Computed values

tetragonal Ga5 Rh1 (I4/mcm, #140), spin-orbit: if heavy / linear response in r²SCAN / electron-phonon coupling λ: 0.96
ScZr2N2S2 (R-3m), spin-orbit: if heavy / linear response in r²SCAN / electron-phonon coupling λ: 0.31
tetragonal Li3 Nb7 Pd2 (P4/mmm, #123), spin-orbit: if heavy / linear response in r²SCAN / electron-phonon coupling λ: 0.83
hexagonal N4 Nb1 Ti3 (P63/mmc, #194), spin-orbit: if heavy / linear response in r²SCAN / electron-phonon coupling λ: 0.88
Hf2ZrTiN4 (R-3m) / linear response in PBEsol / electron-phonon coupling λ: 0.67
rhombohedral Hf3 N6 Ta1 Ti2 (R3m, #160) / linear response in r²SCAN / electron-phonon coupling λ: 0.69
tetragonal N1 Nb13 Zr1 (P4/mmm, #123) / linear response in PBEsol / electron-phonon coupling λ: 1.19
La5Ni2Al3 (Cmcm) / linear response in r²SCAN / electron-phonon coupling λ: 0.85
tetragonal Ga2 Nd1 Zn2 (I4/mmm, #139) / linear response in r²SCAN / electron-phonon coupling λ: 0.33
trigonal Al2 B2 Mg1 (P-3m1, #164), spin-orbit: if heavy / linear response in r²SCAN / electron-phonon coupling λ: 0.55
hexagonal B2 La1 Rh3 (P6/mmm, #191), spin-orbit: if heavy / linear response in r²SCAN / electron-phonon coupling λ: 0.83 [measured: electron–phonon coupling constant 0.43 (hexagonal kagome-layered structure, by McMillan's formula, heat capacity with McMillan formula)]
ScZrN2 (P-3m1) / linear response in r²SCAN / electron-phonon coupling λ: 0.63